Calculated properties

## intermetallic TiNb4 (Fmmm, orthorhombic)
MACE-MPA-0 (machine-learned potential) results
lowest optical phonon frequency at Γ (imaginary shown as negative): 30.43 cm^-1

## C4H12Br4FeP (F-43m, cubic), at 2 GPa
HISS results
theoretical band-gap energy: 3.4 eV

## SeO2 (Fm-3m)
MACE-MPA-0+D3(BJ) (machine-learned potential) results
formation enthalpy: -0.2 eV/atom
experiment: SeO2 (P42/mbc): formation enthalpy = -225.4 kJ/mol (298 K)

## 87R-SiC, +1.5% uniaxial strain along [1-100]
MACE-MPA-0 (machine-learned potential) results
strain energy: 3.013 meV per atom
uniaxial stress (tension positive): 6.131 GPa

## lanthanum palladium gallium silicide (LaPdGa2Si) (I4mm, tetragonal)
PET-OMat-S (machine-learned potential) results
c44: 49.59 GPa
Poisson's ratio ν_H in the Hill approximation: 0.282
polycrystalline longitudinal sound velocity: 4.532 km/s
polycrystalline transverse sound velocity: 2.499 km/s
elastic Debye temperature θ_D: 306.4 K

## AuSO4 (I-4, tetragonal)
PBEsol results
cell volume per atom: 13 Å^3/atom
experiment: AuSO4 (Pbca): volume = 14.71 Å³/atom (diffraction)

## Ti6Si2BC (C2/m)
PET-OMat-S (machine-learned potential) results
formation enthalpy: -0.7 eV/atom

## francium chromium fluoride (FrCrF6) (R-3m, rhombohedral), no spin
r2SCAN results
cell volume per atom: 18 Å^3/atom